DFT results

Ag2CO3 (space group C2/m), lattice fixed to that of Na2CO3; PBEsol (remark: doubtful); average electronic part of the relative permittivity: 4.754; static refractive index n(0) averaged over directions: 2.180
ordered W0.5Mo0.5SSe, freestanding sheet; HSE06; computed electronic band gap: 2.3 eV
Nb5Ta2C7 (space group C2/m); PBEsol; volume per atom: 11 Å^3/atom
cubic TiBaO3, uniaxially strained by +3% along [111], zero transverse strain; rigid-ion Morse (force field); strain energy: 11.52 meV atom⁻¹; σ (uniaxial, tension positive): 9.355 GPa
GaVO4 (space group Cmmm), at 5 GPa; PBEsol; conduction-band effective mass: 0.74 m_e
B2NP (space group Cmm2), at 2 GPa; r²SCAN+D3(BJ); computed direct band gap: 1.035 eV
Al2InN3 (space group Cc), +1.5% (010) biaxial strain; PBE0@PBE; computed electronic band gap: 3.8 eV
GeSb2Se2Te2, freestanding sheet, +1.2% in-plane biaxial strain; HSE06@PBE; computed electronic band gap: 0.8 eV
HfTi2PbO6 (space group P4/mmm); SevenNet-0 (machine-learned potential) (remark: without LO-TO splitting); maximum zone-center phonon frequency (no LO-TO splitting): 762 cm⁻¹
PbSn2Si (space group R3m); SevenNet-l3i5 (machine-learned potential); single-crystal elastic constant C44: 11.15 GPa; ν_VRH: 0.367; longitudinal wave velocity of the polycrystalline aggregate: 3.167 km/s; aggregate shear-wave velocity V_S: 1.449 km/s; Debye temperature Θ_D from the average sound velocity: 149.7 K
hexagonal close-packed Os; PBEsol; volume per atom: 14 Å^3/atom [experiment: volume 13.98 Å³/atom (diffraction)]
WMoTe4, sheet, +3% uniaxial strain along a shortest lattice vector; PBE (remark: doubtful: the k-points may have missed a band edge, or a crossing of bands); E_vac − E_VBM: 4.8 eV